DFT results

| Formula | Space group | System | experiment | Method | Remark | Result |
|---|---|---|---|---|---|---|
| sodium tungsten nitride Na6WN4 | P42/nmc, No. 137 | - | - | r2SCAN | - | shear modulus 42 GPa; Young's modulus 101 GPa |
| calcium cobalt vanadium oxide CaCo3V4O12 | P1, No. 1 | - | - | r2SCAN+U | the magnetic order is undecided | largest atomic moment 2.55 μB; magnetisation 0.00 T; lead of parallel spins over the best other order -2 meV per magnetic atom |
| manganese nitride MnN4 | I41/amd, No. 141 | - | - | r2SCAN | - | largest atomic moment 2.99 μB; magnetisation 0.49 T; size of the spin polarisation at Fermi level 100 %; lead of parallel spins over the best other order 67 meV per magnetic atom |
| Na2Li2Ru7Ga2Al6 | I4/mmm, No. 139 | - | - | HSE06 | - | theoretical band gap 0.00 eV |
| Li-Pt-Ag-Sn compound Li7Pt2Ag9Sn6 | Pmm2, No. 25 | - | - | r2SCAN | - | magnetic moment 0.00 μB/atom |
| HfZnGa2 | P4/mmm | - | - | r2SCAN | - | density 9.84 g/cm³; energy above competing phases -5 meV/atom; cohesive energy 3.80 eV/atom; states at Fermi level 0.23 per eV per atom |
| Rb2BeGeTe2Se2 | C2/c, No. 15 | - | - | HSE06 | - | theoretical band gap 1.94 eV |
| Pb2MgZn7Sn2O8 | P1, No. 1 | (001) face | - | r2SCAN | on the MgO side of (001), with the saddle 0.79 eV below the gas | barrier to splitting gaseous H2O in r2SCAN 0.00 eV |
| Cu2HgGeSe2S2 | C2 | - | - | HSE06 | - | theoretical least direct gap 0.75 eV; theoretical band gap with spin-orbit coupling 0.73 eV |
| K7La5H2O10 | C2/m, No. 12 | (135) face | - | r2SCAN | - | ionization potential 3.05 eV |
| yttrium rhodium germanide Y2RhGe6 | Cmce, No. 64 | - | - | r2SCAN | - | magnetic moment 0.00 μB/atom |
| potassium osmium fluoride KOsF6 | R-3, No. 148 | - | - | r2SCAN+rVV10 | - | shear modulus 15 GPa; Young's modulus 38 GPa |
| copper phosphide CuP15 | P21/c, No. 14 | - | - | the study of doping limits (r2SCAN, against HSE06's band edges) | - | p-type doping limit above the valence-band top 0.29 eV; n-type doping limit below the conduction-band bottom 0.56 eV; lower doping limit 0.29 eV |
| Cs5Ba4Ca10Sn5As4 | P4mm | - | - | r2SCAN+rVV10 | - | formation energy -0.88 eV/atom |
| Lu-Ni-Sn compound LuNi4Sn | F-43m, No. 216 | - | - | r2SCAN | - | formation energy -0.36 eV/atom |
| TiRe4N3 | P-6m2 | - | - | r2SCAN | - | magnetic moment 0.00 μB/atom |
| filled β-Mn-type Mo3Pt2N | - | - | - | r2SCAN | - | formation energy -0.41 eV/atom |
| CaLa2Y2W2O12 | C2/m, No. 12 | - | - | r2SCAN | - | density 6.47 g/cm³; energy above competing phases 33 meV/atom; cohesive energy 6.86 eV/atom |
| scandium ruthenium antimonide ScRu2Sb | Fm-3m, No. 225 | - | - | r2SCAN+rVV10 | - | shear modulus 119 GPa; Young's modulus 299 GPa |
| Ba-La-Au-Zn compound BaLaAu2Zn | Pmmn, No. 59 | - | - | r2SCAN | - | magnetic moment 0.00 μB/atom |
| Ta2N | P-3m1 | (01-12) surface | - | r2SCAN | - | surface energy 2.38 J/m2 |
| LiCu2AsS4 | I-4 | (110) surface | - | r2SCAN | may be polar | surface energy 0.48 J/m2 |
| Tl(SO4)F | C2/c, No. 15 | - | - | r2SCAN+rVV10 | - | electron effective mass 0.81 m_e |
| LaVO4 | I41/a | - | LaVO4 (monoclinic monazite, P21/c): band gap = 3.5 eV (powder) | HSE06 | - | theoretical least direct gap 4.80 eV; theoretical band gap with spin-orbit coupling 4.68 eV |